Formula, Space group, Case, Functional, Remark, Result, measured
TiCu5, F-43m, -, DFT (r2SCAN), -, electronic density of states near the Fermi level (within about 0.2 eV) 0.668 states/eV per atom, -
Sb2Ga2S5Se, C2, -, DFT (PBEsol), without LO-TO splitting, maximum zone-center phonon frequency (no LO-TO splitting) 367 1/cm, -
Cs2CeI6, P-3m1, -, SG4, -, elastic-constant Debye temperature T_D 75.80 K, -
Rb3KIn4Sb4H4, R3m, -, hybrid DFT (HSE06), doubtful, harmonic mean of the directional hole effective masses 0.168 m_0, -
Cd4STe3, R3m, -, r²SCAN+D4, doubtful: it includes the strain energy of another functional's geometry, enthalpy of formation -0.57 eV atom⁻¹, -
GeC, P63/mmc, uniaxial strain ε = -1.2% along [0001], r²SCAN+rVV10, -, volume per atom 15.9 Å^3/atom, -
NbMo, Pm-3m, -, TPSS, doubtful: it includes the strain energy of another functional's geometry, total energy with respect to the Imm2 structure -29.47 meV atom⁻¹, -
CrTeBr, C2/m, -, r²SCAN+rVV10, -, electron effective mass m* 0.59 m_0, -
CuBiO2, P63/mmc, -, DFT (r2SCAN), -, volume per atom 17.3 Å^3/atom, -
MnCo3Al2, P4/mmm, -, SCAN, -, magnetic moment 0.76 μB/atom, -
C10H9BrClNO2, P21, at 8 GPa, HSE06+D3, -, volume per atom 8.4 Å^3/atom, "C10H9BrClNO2 (P21) at ambient pressure: volume = 10.69 Å³/atom (110 K, diffraction)"
C5H5Cl3Ti, P21/m, at 0.5 GPa, rVV10, -, calculated band gap 2.36 eV, -
MoTiSiC3, P3m1, -, DFT (r2SCAN), doubtful: the cell is unstable against strain in DFT, compression modulus 205 GPa, -
BaLiBi, P63/mmc, +3.6% shear strain between [0001] and [1-100], sX-LDA, -, calculated min. direct gap 0.736 eV, -
Ta2W3CrN6, C2/m, -, BEEF-vdW, -, electronic density of states near the Fermi level (within about 0.4 eV) 0.435 states/eV per atom, -
Ga2AlF6, C2/m, -, DFT (PBEsol), -, enthalpy of formation -2.57 eV atom⁻¹, -
InGaSTe, Ima2, at 4.5 GPa, hybrid DFT (HSE06), -, calculated band gap 0.33 eV, -
PbSeS, P-4m2, -, r²SCAN+D3(BJ), doubtful: it relaxed to a cell whose proportions differ from the given one's by over 8%, volume per atom 28.3 Å^3/atom, -
Cd2Hg2S3Se, Pm, -, PET-MAD-S 1.6 (machine-learned potential), -, "Hill shear modulus 13.51 GPa; Hill Young's modulus E_H 37.44 GPa; Hill-averaged Poisson ratio 0.385; speed of sound (longitudinal, polycrystalline) 3.405 km s⁻¹; transverse sound velocity v_t of the polycrystalline aggregate 1.470 km s⁻¹; elastic-constant Debye temperature T_D 165.7 K", -
InSbO2, R-3m, -, DFT (r2SCAN), -, length of lattice vector a 3.312 Å; cell parameter along the c axis 20.21 Å; ρ_calc 6.967 g cm⁻³; mean distance to the closest neighbouring atom 2.221 Å, -
Mg2Fe3Al, R-3m, -, DFT (PBEsol), -, magnetic moment 0.95 μB/atom, -
Mo2O2ICl7, P1, at 2 GPa, M06-SX, -, calculated band gap 1.42 eV, -
NbWZr2S8, P3m1, at 0.5 GPa, r²SCAN+D3(BJ)-ATM, -, calculated band gap 0.00 eV, -
Ta5V2, R-3m, -, DFT (r2SCAN), -, volume per atom 16.8 Å^3/atom, -